First-principles data

Within PBEsol, Ge$_{2}$N$_{4}$SnZn (Cm) is found to have an average volume per atom of 13.3 Å³ per atom. CHf$_{3}$N$_{3}$Ti (I4mm) was studied in PBE, where its average volume per atom equals 11.5 Å³ per atom. HfLi₄CO₆ (C2, #5) (at 16 GPa) was studied in PBEsol, where its average volume per atom equals 8.9 Å³ per atom. Within PBEsol, Ge2C (P-3m1) is found to have a near-Fermi-level density of states (DOS, window half-width ≈ 0.2 eV) of 0.211 states/eV per atom. CdMg$_{2}$Te$_{6}$Zn$_{3}$ (P3m1) was studied in MACE-MPA-0 (machine-learned potential), where its average volume per atom equals 32.6 Å³ per atom. Within HSE06@PBE, wurtzite magnesium telluride (pressurized to 4 GPa) is found to have a theoretical min. direct gap of 3.752 eV. In the lab, MgTe (β, wurtzite, P63mc) at ambient pressure shows a band gap of 3.49 eV (direct). Within PET-OMat-S (machine-learned potential), NaRu$_{3}$Si$_{2}$ (P6/mmm) (remark: without LO-TO splitting) is found to have an ω$_{max}$(Γ) of 425 cm-1. Ga2PAs (P3m1) (+1.6% biaxial strain in the (0001) plane) was studied in GW (G0W0 from PBE), where its theoretical E$_{g}$ equals 1.13 eV. Experimentally, unstrained Ga2PAs (alloy, F-43m) has a band gap of 2.0 eV (300 K).